MgCdTe2 [Cm] | DFT-r2SCAN | volume 34 Å³/atom
tetragonal GaNi9Ge2 [I4/mmm, No. 139], ordered, space group I4/mmm, 56% unlike pairs | DFT-r2SCAN | volume 11 Å³/atom
tetragonal Cd4PbTe5 [I4/mmm, No. 139] | DFT-PBEsol | volume 28 Å³/atom
ScO2 [C2/m], +2.4% biaxial strain in the (001) plane | DFT-HSE06 | volume 11 Å³/atom
anatase TiO2 [I41/amd, No. 141], -0.5% [100] uniaxial strain | LAK | volume 12 Å³/atom; vs measured: unstrained TiO2 (I41/amd): volume 11.37 Å³/atom (298 K, diffraction)
Si5GeSn4 [R3m], +1% biaxial strain in the (10-10) plane | DFT-r2SCAN | volume 26 Å³/atom
tetragonal In5MnYb [P4/mmm, No. 123] | LAK | volume 26 Å³/atom
trigonal InAg2Ni2Pd [P3m1, No. 156] | SevenNet-l3i5 (machine-learned potential) | volume 16 Å³/atom
hexagonal FePd3 [P63/mmc, No. 194] | EAM (force field) | volume 14 Å³/atom
monoclinic Sn2HfS5Se [Cm, No. 8], under 0.5 GPa | rev-vdW-DF2 | volume 23 Å³/atom
trigonal Sc6C [P-31m, No. 162] | HSE12s | volume 23 Å³/atom
cubic LuB12 [Fm-3m, No. 225] | PBEsol+D3(BJ)-ATM | volume 8 Å³/atom
orthorhombic SnCu2BaS4 [I222, No. 23] | DFT-r2SCAN | volume 24 Å³/atom
orthorhombic BiAg3Se4 [Pmn21, No. 31] | DFT-PBEsol | volume 27 Å³/atom
orthorhombic MoW3S8 [Imm2, No. 44], under 8 GPa | DFT (LDA) | volume 15 Å³/atom
Ga2Al3BAs6 [Cm], -1.2% biaxial strain in the (010) plane | GFN1-xTB (tight binding) | volume 21 Å³/atom
orthorhombic AlZr3O [Cmcm, No. 63], biaxially strained by +1.5% in the (001) plane | DFT-r2SCAN | volume 18 Å³/atom
orthorhombic Ta3N5 [Cmcm, No. 63], +1.5% [001] uniaxial strain | DFT-PBEsol | volume 13 Å³/atom; vs measured: unstrained Ta3N5 (Cmcm): volume 12.82 Å³/atom (diffraction)
tetragonal beta-Bi2O3, biaxially strained by -1% in the (001) plane | DFT-PBEsol | volume 16 Å³/atom; vs measured: unstrained Bi2O3 (P-421c): volume 16.88 Å³/atom (diffraction)
NbCo2Pt [Fm-3m] | DFT-PBEsol | volume 13 Å³/atom
Cd2Hg4S3Se3 [Cm], -0.8% biaxial strain in the (100) plane | DFT-PBEsol | volume 27 Å³/atom
Ge3SnSe2Te2 [P4mm] | DFT-PBEsol | volume 25 Å³/atom
monoclinic Co2Se3 [P21/m, No. 11], +1% [001] uniaxial strain | PET-OMat-S (machine-learned potential) | volume 17 Å³/atom
alpha-Al2SrO4, biaxially strained by -1.5% in the (100) plane | DFT-PBEsol | volume 13 Å³/atom; vs measured: unstrained Al2SrO4 (P21): volume 13.71 Å³/atom (diffraction)
tetragonal GaCu2AgTe4 [I-42m, No. 121], biaxially strained by +2% in the (001) plane | DFT-PBEsol | volume 27 Å³/atom
trigonal Al3Mn4Hf2 [P-3m1, No. 164], NM calculation | WC | volume 14 Å³/atom
monoclinic Ga2Mn2Sc2C [C2/m, No. 12], under 5 GPa | MACE-MPA-0 (machine-learned potential) | volume 14 Å³/atom
tetragonal Zn2Au9Fe [P4/mmm, No. 123] | DFT-PBEsol | volume 16 Å³/atom
cubic AlAg [Pm-3m, No. 221] | DFT-r2SCAN | volume 16 Å³/atom; vs measured: AlAg (R-3m): volume 17.18 Å³/atom (diffraction)
orthorhombic ZnSiP2 [Aem2, No. 39] | DFT-PBEsol | volume 19 Å³/atom
monoclinic RuO2 [C2/m, No. 12] | MACE-MPA-0 (machine-learned potential) | volume 12 Å³/atom; vs measured: RuO2 (P42/mnm): volume 10.45 Å³/atom (diffraction)
orthorhombic Mn4Sr2Si3Ge [Amm2, No. 38], under 8 GPa | DFT-r2SCAN (remark: doubtful: the cells may be in different spin or electronic states, so their differences needn't come from the stated change) | volume 17 Å³/atom